DFT results

DFT (PBEsol) run on Cu2La2Se5 in P42/m finished: mean atomic volume = 24.3 A^3/atom
DFT (PBEsol) run on Hg2MgTe6Zn3 in C2 finished: mean atomic volume = 30.9 A^3/atom
DFT (PBEsol) run on In2BiS4 in Imma, +1.5% uniaxial strain along [010] finished: mean atomic volume = 25.5 A^3/atom
r2SCAN meta-GGA run on Ge2Pb3Sn in I-4m2, -2.25% biaxial strain in the (001) plane finished: mean atomic volume = 33.5 A^3/atom
r2SCAN+D3(BJ) run on C30H12O4 in P-1, at 4 GPa (remark: doubtful: the cell isn't fully relaxed) finished: mean atomic volume = 8.1 A^3/atom; vs experiment: C30H12O4 (P-1) at ambient pressure: volume = 9.64 Å³/atom (100 K, diffraction)
HSE06 hybrid DFT run on thoreaulite (O6SnTa2), -1% uniaxial strain along [010] finished: mean atomic volume = 13.0 A^3/atom; vs experiment: unstrained O6SnTa2 (Cc): volume = 12.85 Å³/atom (diffraction)
EAM (force field) run on Ag8Cu in C2/m, +1.5% biaxial strain in the (100) plane finished: mean atomic volume = 16.8 A^3/atom
EAM (force field) run on Al2CuNi2Pt in Amm2 finished: mean atomic volume = 13.2 A^3/atom
DFT (PBEsol) run on Cu3Ag3In2 in R-3m, +3% biaxial strain in the (10-10) plane finished: mean atomic volume = 16.1 A^3/atom
DFT (PBEsol) run on BeCdHgTe3 in I4mm, at 1 GPa finished: mean atomic volume = 24.1 A^3/atom
MACE-MPA-0 (machine-learned potential) run on Mo3Zr in Immm finished: mean atomic volume = 17.0 A^3/atom
PET-OMAD-S+D3(BJ) (machine-learned potential) run on monoclinic ferrocene (C10H10Fe) finished: mean atomic volume = 8.5 A^3/atom
HSE06 hybrid DFT run on rock-salt GaTe in Fm-3m, +1.5% uniaxial strain along [001] finished: mean atomic volume = 25.0 A^3/atom; vs experiment: unstrained GaTe (C2/m): volume = 29.94 Å³/atom (diffraction)
r2SCAN meta-GGA run on Al3Ga2P8Sc3 in Cmm2, -1.6% biaxial strain in the (001) plane finished: mean atomic volume = 22.1 A^3/atom
r2SCAN meta-GGA run on cubic perovskite Cl3CsHg finished: mean atomic volume = 30.3 A^3/atom; vs experiment: volume = 32.20 Å³/atom (diffraction)
r2SCAN+D3(BJ)+SOC run on Ba2CuPt3Sn4 in P-4m2 finished: mean atomic volume = 23.6 A^3/atom
PET-OMat-S+D3(BJ) (machine-learned potential) run on ordered In0.5Ga0.25Al0.25N in Amm2, -1% uniaxial strain along [100] finished: mean atomic volume = 13.1 A^3/atom
DFT (PBEsol) run on infinite-layer CaCuO2 finished: mean atomic volume = 11.5 A^3/atom
DFT (PBEsol) run on Fe in Fm-3m, +1% uniaxial strain along [111] finished: mean atomic volume = 10.0 A^3/atom; vs experiment: unstrained Fe (Fm-3m): volume = 11.58 Å³/atom (diffraction)
r2SCAN meta-GGA run on Mg3Pd12W in P4/mmm finished: mean atomic volume = 15.1 A^3/atom
DFT (PBEsol) run on CuHg7 in Cmmm finished: mean atomic volume = 21.3 A^3/atom
r2SCAN meta-GGA run on Ba2Sc2O5 in P4/mmm, at 3 GPa finished: mean atomic volume = 15.4 A^3/atom
r2SCAN meta-GGA run on Ag3Br8Cu in R-3m, at 1 GPa finished: mean atomic volume = 25.0 A^3/atom
HSE06 hybrid DFT run on BaPdS2 in Cmcm, -1% biaxial strain in the (001) plane finished: mean atomic volume = 25.5 A^3/atom